r2SCAN+rVV10 predicts that beta-PbO has a volume of 19.2 Å³ per atom. Measurements on PbO (Pbcm) find a volume of 19.30 Å³/atom (diffraction).

r²SCAN gives tetragonal Pu5AsS4 (space group I4/m) a volume of 23.6 Å³ per atom.

r²SCAN predicts that hexagonal potassium nickel arsenide (K2Ni12As7) (space group P-6) has a volume of 14.1 Å³ per atom. Experiment gives it a volume of 13.72 Å³/atom (diffraction).

r²SCAN gives BiGaO4 (space group Cmmm) a volume of 11.8 Å³ per atom.

r²SCAN gives hexagonal Mg3Rh intermetallic (space group P63cm) a volume of 18.4 Å³ per atom. As measured, it has a volume of 18.62 Å³/atom (diffraction).

r²SCAN predicts that Ti3PtN (space group Cmcm) has a volume of 13.7 Å³ per atom.

GGA-PBEsol gives 211 MAX phase V2AlC a volume of 11.7 Å³ per atom.

r2SCANh gives BiCu16In8Al7Se16S16 (space group P1) a volume of 21.7 Å³ per atom.

GGA-PBEsol gives cubic TaRu3 intermetallic (space group Pm-3m) a volume of 14.3 Å³ per atom.

r²SCAN gives Sc5SbSe5 (space group C2/m) a volume of 23.0 Å³ per atom.

r²SCAN predicts that monoclinic scandium vanadium oxide (ScV3O9) (space group C2/c) has a volume of 16.4 Å³ per atom.

r2SCANh predicts that monoclinic lanthanum gallium titanium oxide (La24Ga7TiO48) (space group Cm) has a volume of 15.8 Å³ per atom.

r²SCAN gives monoclinic Ba3Si4P6 (space group P21/m) a volume of 24.3 Å³ per atom. Experimentally, Ba3Si4P6 (P21/m) has a volume of 23.99 Å³/atom (diffraction).

r2SCAN+rVV10 gives CrTeCl (space group P3m1) a volume of 24.7 Å³ per atom.

r²SCAN gives monoclinic scandium tantalum nitride (Sc5TaN6) (space group C2/m) a volume of 11.1 Å³ per atom.

GGA-PBEsol predicts that theta-Al2O3 has a volume of 9.4 Å³ per atom. When it is measured, the volume is 9.37 Å³/atom (diffraction).

r²SCAN predicts that orthorhombic Ba3Pd2Zn intermetallic (space group Pnma) has a volume of 32.7 Å³ per atom.

r²SCAN predicts that ScZn2 (space group P6/mmm) has a volume of 17.1 Å³ per atom.

r2SCAN+rVV10 gives hcp Fe (space group P63/mmc) (no spin) a volume of 9.8 Å³ per atom. In the lab, Fe (Im-3m) shows a volume of 11.76 Å³/atom (298 K, diffraction).

r²SCAN predicts that triclinic Sm2(SeO3)3 (space group P-1) has a volume of 15.1 Å³ per atom.

r2SCAN+rVV10 gives rhombohedral lithium tin chloride (LiSnCl3) (space group R3c) a volume of 24.3 Å³ per atom.

r²SCAN predicts that triclinic NaSrCaSi4O10F (space group P-1) has a volume of 13.1 Å³ per atom.

HSE predicts that rhombohedral barium hafnium oxide (Ba2Hf7O16) (space group R-3) has a volume of 12.9 Å³ per atom.

r2SCAN+rVV10 predicts that famatinite-type Cu3SbSe4 has a volume of 22.3 Å³ per atom. In the lab, it shows a volume of 22.59 Å³/atom (diffraction).

r²SCAN predicts that orthorhombic lanthanum bismuth oxide (La3BiO7) (space group Cmcm) has a volume of 15.7 Å³ per atom.

r2SCAN+rVV10 gives monoclinic indium aluminum selenide (In7AlSe20) (space group Cm) a volume of 27.4 Å³ per atom.

r²SCAN predicts that triclinic Co6Ni5 intermetallic (space group P-1) has a volume of 10.6 Å³ per atom.

rev-vdW-DF2 gives orthorhombic yttrium aluminum carbide (YAlC) (space group Cmcm) a volume of 16.2 Å³ per atom.

r²SCAN gives orthorhombic strontium copper antimonide (SrCuSb2) (space group Pnma) a volume of 26.7 Å³ per atom.

HSE gives cubic Ba2MgTeO6 (space group Fm-3m) a volume of 13.4 Å³ per atom.

r²SCAN predicts that hexagonal sodium barium nitride (NaBa3N) (space group P63/mmc) has a volume of 43.9 Å³ per atom.

r²SCAN gives tetragonal NiCd intermetallic (space group P4/mmm) a volume of 14.7 Å³ per atom. When NiCd (Fd-3m) is measured, the volume is 15.41 Å³/atom (293 K, diffraction).